Simulation summary

[HSE] Ca₂NiN₂ (C2/m, no. 12): volume = 15.2 Å³/atom; vs measured: Ca2NiN2 (I4/mmm): volume 15.56 Å³/atom (297 K, diffraction)
[WC] ScInPbI₆ (P312, no. 149): elastic Debye temperature = 84.16 K
[rMS-RPBEl] IrNiSi (P4/nmm, no. 129): formation energy = -0.46 eV/atom
[LDA (VWN)+SOC] MgAu₂Al (Fm3̄m, no. 225) (remark: doubtful): mean Fermi velocity = 12.86 10⁵ m/s
[HSE06+D3(BJ)] C₁₆H₆N₄O₄ (P2₁, no. 4), 4.5 GPa: lowest optical phonon at the zone centre (negative if imaginary) = 42.22 cm⁻¹
[r²SCAN] RbFeCl₃ (Pm3̄m, no. 221), uniaxially strained by -1.5% along [001] (remark: doubtful: the cells may be in different spin or electronic states, so their differences needn't come from the stated change): energy relative to the unstrained cell = -18.97 meV/atom, uniaxial stress, positive in tension = -1.415 GPa
[r²SCAN] beta-MoSi2 (P6222) (remark: doubtful: two programs disagree under PBEsol): extinction coefficient at 589 nm = 2.604
[BEEF-vdW] CaTeSe₂ (P4mm, no. 99): formation energy = -0.82 eV/atom
[GGA-PBEsol] Ba₂SrSn₃O₉ (Cmmm, no. 65): volume = 13.8 Å³/atom
[r²SCAN] W₃VN₄ (Fmm2, no. 42): volume = 9.9 Å³/atom
[PET-OMat-S (machine-learned potential)] Hf₂PtNiSi₄ (Pm, no. 6): lowest optical phonon at the zone centre (negative if imaginary) = 73.39 cm⁻¹
[SevenNet-l3i5 (machine-learned potential)] TiNi3 (Pmmn): volume = 11.7 Å³/atom; vs measured: TiNi3 (P63/mmc): volume 11.67 Å³/atom (diffraction)
[PET-OMat-S (machine-learned potential)] NbFe₂ (Fd3̄m, no. 227): volume = 13.2 Å³/atom
[SevenNet-l3i5 (machine-learned potential)] YCu₂Bi₂Te₂O₄ (I4/mmm, no. 139) (remark: doubtful: it includes the strain energy of another functional's geometry): formation energy = -1.35 eV/atom
[GGA-PBEsol] Co4PtAl5 (P4/mmm), -1.6% biaxial strain in the (001) plane: volume = 11.7 Å³/atom
[SevenNet-l3i5 (machine-learned potential)] CdIn₇ (Fm3̄m, no. 225): lowest optical phonon at the zone centre (negative if imaginary) = -30.66 cm⁻¹
[r²SCAN] Fe₁₃Ir₃ (P4/mmm, no. 123): lattice constant a = 5.849 Å, lattice constant c = 5.826 Å, density = 10.85 g/cm³, mean distance to the nearest neighbour = 2.515 Å
[r²SCAN] TaVSi (P6̄2m, no. 189): net magnetic moment = 0.41 μB/atom
[r2SCAN+D3(BJ)] CdGeO3 (R-3c) (remark: doubtful: it includes the strain energy of another functional's geometry): formation energy = -1.63 eV/atom
[r²SCAN] Pb₂FeAsO₆ (Fm3̄m, no. 225) (remark: not the ground state): formation energy = -1.39 eV/atom
[HSE] sodium ferrate(V) (I4/mmm, no. 139) (remark: not the ground state): theoretical band gap = 0.72 eV
[r²SCAN] Y₂TiNiSi₂ (P4̄m2, no. 115): volume = 19.0 Å³/atom
[r2SCAN+D3(BJ)-ATM] C₇H₃ClN₂O₂ (P1̄, no. 2), 3 GPa (remark: doubtful): hole mass (harmonic mean over directions) = 2.791 m_e
[PET-OMAD-S (machine-learned potential)] ordered Sc₀.₇₅Al₀.₂₅N (P2/m, no. 10), biaxially strained by +1.5% in the (100) plane, cell otherwise fixed: energy relative to the unstrained cell = 7.320 meV/atom, mean in-plane stress, positive in tension = 7.182 GPa